At the TASK level, a freestanding sheet of ordered WSe$_{0.5}$Te$_{1.5}$ (space group Pmc2$_1$) (number of layers: 3) (remark: doubtful) shows an electron affinity (EA) of 3.14 eV.
At the OFR2 level, ordered Sb$_2$Se$_{0.5}$Te$_{2.5}$ (space group Imm2) shows a theoretical energy band gap of 0.00 eV.
According to HSEsol, the neutral Hf self-interstitial in AlHf$_3$CN (space group P-3m1) (48-site supercell) has a density of states within about 0.4 eV of the Fermi energy of 0.278 states/eV per atom.
At the hybrid DFT (HSE06) level, CdLaCsTe$_3$ (space group Cmcm) shows a cell parameter a of 4.689 Å, a lattice parameter b of 17.21 Å and a cell length c of 12.29 Å. In experiments on it, a = 4.639, b = 16.702, c = 12.168 Å (293 K, diffraction, on the paper's own axes).
According to SevenNet-l3i5 (machine-learned potential), a neutral Pd vacancy in CsCl-type CaPd (space group Pm-3m) (32-atom cell, Ca-rich) has a formation enthalpy of -0.31 eV.
At the DFT (LDA) level, CuGe (space group P6$_3$/mmc) (remark: doubtful: it includes the strain energy of another functional's geometry) shows a ΔE$_f$ of 0.10 eV per atom.
At the DFT (r2SCAN) level, Mo$_4$NbSSe$_9$ (space group Cm) shows a density of states within about 0.4 eV of the Fermi energy of 0.341 states/eV per atom.
At the DFT-PBEsol level, AgBaSbSe$_3$ (space group P2$_1$/m) shows a ΔE$_f$ of -0.83 eV per atom.
According to DFT-PBEsol, AgSrBa$_2$ (space group R3m) has an elastic Debye temperature θ$_D$ of 89.39 K.
According to HSE03, the (001) surface of CeAgSi2 (space group Cmcm) (8.3 Å film) has a net spin moment of 0.26 μB/atom.
At the hybrid DFT (HSE06) level, Ru$_2$WTi$_3$ (110) (space group P4/mmm) (6.5 Å thick) shows a theoretical energy band gap of 0.00 eV.
At the rVV10 level, AlGaS$_3$ (space group Cmc2$_1$) (remark: without LO-TO splitting) shows a highest Γ-point phonon frequency of 398 cm⁻¹.
According to optB86b-vdW, Al$_2$GaAs$_3$ (100) (space group Pmn2$_1$) (10.0 Å thick) has an electron affinity (EA) of 4.50 eV.
According to HSE03, a neutral S vacancy in HfZrTaS6 (space group P312) (27-atom cell) has a density of states within about 0.4 eV of the Fermi energy of 0.352 states/eV per atom.
According to WC, PdNaKSe$_2$ (110) (space group Cmc2$_1$) (10.7 Å thick) has an electron affinity (EA) of 3.46 eV.
According to DFT-PBEsol, PrCu2Ge2 (space group I4/mmm, No. 139) has a net spin moment of 0.42 μB/atom.
According to PET-MAD-S 1.6 (machine-learned potential), a Lu substitutional on In (10-fold site) in tetragonal indium monotelluride (space group I4/mcm) (1/16 substitution) (remark: doubtful: the cell's symmetry or starting geometry may have kept it from a lower structure) has a substitution energy E$_{sub}$ of -1.45 eV.
At the HISS level, Heusler AlPd$_2$Ti (110) (15.3 Å thick) (remark: doubtful: it includes the strain energy of another functional's geometry) shows a γ$_{surf}$ of 1.59 J/m2.
According to DFT (LDA), BiAg$_5$Mg$_4$ (110) (space group P4/mmm) (7.1 Å thick) has a density of states within about 0.2 eV of the Fermi energy of 0.354 states/eV per atom.
According to DFT-PBEsol, the neutral Ge vacancy in Ba$_5$Ge$_2$Bi (space group I4/mcm) (32-site supercell, all Δμ = 0 relative to the elemental phases) has a formation enthalpy of 1.95 eV.
At the TASK level, MnReIr8 (space group P4/m) shows a net spin moment of 0.37 μB/atom.
According to PET-OMat-S (machine-learned potential), Fe$_4$Mn (001) (space group I4/mmm) (7.0 Å thick) has a γ$_{surf}$ of 2.60 J/m2.
According to HSE06+D3(BJ), the neutral S vacancy (site 1 of 2) in Pt$_3$TeS$_2$Se$_3$ (space group P3m1) (36-site supercell, all Δμ = 0 relative to the elemental phases) (remark: doubtful: it includes the strain energy of another functional's geometry) has a formation enthalpy of 2.78 eV.
At the DFT (r2SCAN) level, tetragonal thallium monosulfide (101) (space group I4/mcm) (5.1 Å thick) shows a theoretical energy band gap of 1.69 eV. In experiments on bulk TlS (I4/mcm), the band gap is 0.9 eV.